diamond cubic silicon by PBE+SOC -> computed smallest direct gap 2.512 eV [measured: smallest direct gap 3.4 eV (diamond, approximate)]
gamma-zirconium monohydride by PBEsol -> volume 12.7 Å³/atom [measured: volume 13.01 Å³/atom (diffraction)]
YGa3InN5 (space group #44) by SCAN -> computed band gap 1.16 eV
Zr2InB (space group #194) by r2SCAN -> lattice constant a 3.452 Å, lattice constant c 15.36 Å, density 6.453 g/cm³, mean distance to the nearest neighbour 2.592 Å, shortest distance from B to its first shell of neighbours 2.379 Å, longest distance from B to its first shell of neighbours 2.379 Å
B20 cobalt monosilicide, +3% (001) biaxial strain by GFN1-xTB (tight binding) -> volume 11.9 Å³/atom
Mg2GeSiP4 (space group #82), under 10 GPa by HSE06@PBE -> computed smallest direct gap 0.859 eV
PbGeBi2 (space group R3m) by PBEsol -> density of states within about 0.2 eV of the Fermi level 0.570 states/eV per atom, mean Fermi velocity 8.718 10⁵ m/s
RuCo2NiSi8 (space group #47) by GFN1-xTB (tight binding) -> volume 14.6 Å³/atom
RhNi5Al6 (space group P4/mmm) by r2SCAN -> density of states within about 0.4 eV of the Fermi level 0.391 states/eV per atom
NbMnCoAl (space group #216) by PW91 -> lowest optical phonon at the zone centre (negative if imaginary) 213.1 cm⁻¹
alpha-titanium(III) oxide, -0.5% (10-10) biaxial strain by PBEsol -> lattice constant c 13.81 Å, density 4.707 g/cm³, mean distance to the nearest neighbour 1.994 Å, shortest distance from Ti to its first shell of neighbours 1.992 Å, longest distance from Ti to its first shell of neighbours 2.057 Å, strain normal to the (10-10) plane 0.495 % [measured: unstrained Ti2O3 (R-3c): a = 5.148, c = 13.636 Å (298 K); unstrained Ti2O3 (corundum type, R-3c): density 4486 kg/m³]
MgZn3O4 (space group P3m1), +1.2% biaxial strain in the (11-20) plane by optB88-vdW -> volume 12.3 Å³/atom
CsCl-type ruthenium monosilicide (space group #221) by PET-OMAD-S (machine-learned potential) -> energy relative to the P213 structure -13.34 meV/atom
ordered SnS1.25Se0.75 (space group #8) by PBEsol -> lattice constant a 12.83 Å, lattice constant b 7.414 Å, lattice constant c 7.464 Å, density 4.973 g/cm³, mean distance to the nearest neighbour 2.605 Å, β of the conventional cell 124.9 °
Ga3Al3P5As (space group #156), +0.5% (0001) biaxial strain by HSE06@PBE -> computed band gap 2.01 eV
ordered Sn0.25Si0.25Ge0.5 (space group #122), +2% [001] uniaxial strain, lateral dimensions fixed by PBE -> mean distance to the nearest neighbour 2.517 Å, shortest distance from Ge to its first shell of neighbours 2.460 Å, longest distance from Ge to its first shell of neighbours 2.685 Å
TaTi2VSi4 (space group #47), -3.6% (001) biaxial strain by PBE -> density of states within about 0.2 eV of the Fermi level 0.564 states/eV per atom, energy relative to the unstrained cell 20.29 meV/atom, mean in-plane stress, positive in tension -6.211 GPa
RuCo7 (space group #123) by LDA (remark: doubtful: it includes the strain energy of another functional's geometry) -> formation energy 0.09 eV/atom
CuCo3 (space group #123) by WC -> density of states within about 0.2 eV of the Fermi level 1.091 states/eV per atom, mean Fermi velocity 2.868 10⁵ m/s, spin polarisation near the Fermi level -70.39 %, largest spin moment on one atom 1.617 μB
Ti2CS2 (space group #139), under 6 GPa by PBE+D3(BJ) (remark: doubtful) -> density of states within about 0.2 eV of the Fermi level 0.288 states/eV per atom
Li16Nb2N8O (space group R-3) by PBE -> volume 9.7 Å³/atom
TbNi9Ge4 (space group #140) by PBE -> lattice constant a 7.917 Å, lattice constant c 11.73 Å
lithium tetraiodoaluminate (LiAlI4) (space group #109) by r2SCAN (remark: doubtful: it includes the strain energy of another functional's geometry) -> formation energy -1.04 eV/atom
kesterite CZTS, +2% (001) biaxial strain by PBE -> energy relative to the unstrained cell 3.673 meV/atom, mean in-plane stress, positive in tension 1.495 GPa
Pt2SSeTe2 (space group #156) by PBE+D3(BJ) -> density 9.766 g/cm³, mean distance to the nearest neighbour 2.619 Å, lattice constant a 3.642 Å, lattice constant c 11.20 Å, mean distance from the Pt site to its 6 nearest neighbours 2.621 Å
Ag3Cu3Sn2 (space group Pm) by PBE -> density of states within about 0.2 eV of the Fermi level 0.254 states/eV per atom
MoReTe4 (space group #187) by LDA (remark: doubtful: it includes the strain energy of another functional's geometry) -> formation energy -0.04 eV/atom
Sb2GeO5 (space group #36) by PBEsol -> longest distance from O to its first shell of neighbours 2.300 Å
Pb2TiSnO6 (space group Pmm2), +0.75% biaxial strain in the (001) plane by PBEsol -> lattice constant a 4.028 Å, lattice constant b 7.995 Å, lattice constant c 4.109 Å, density 8.495 g/cm³, mean distance to the nearest neighbour 2.052 Å, shortest distance from Ti to its first shell of neighbours 1.775 Å
anatase-type tin dioxide (space group #141) by PBE (remark: without LO-TO splitting) -> highest zone-center phonon 699 cm-1 [measured: SnO2 (rutile, P42/mnm): highest zone-centre phonon 782 cm⁻¹ (single crystal, B2g, Raman active)]
NbW2MoS8 (space group #25) by GFN1-xTB (tight binding) -> lowest optical phonon at the zone centre (negative if imaginary) 20.35 cm⁻¹
RhCu (space group #8) by PET-OMat-S (machine-learned potential) -> shear modulus (Hill average) 64.18 GPa, Young's modulus (Hill average) 172.5 GPa, highest zone-centre vibration of the computed cell 260.9 cm⁻¹, energy relative to the P-6m2 order -15.61 meV/atom, Poisson's ratio (Hill average) 0.344, longitudinal speed of sound in a polycrystal 5.067 km/s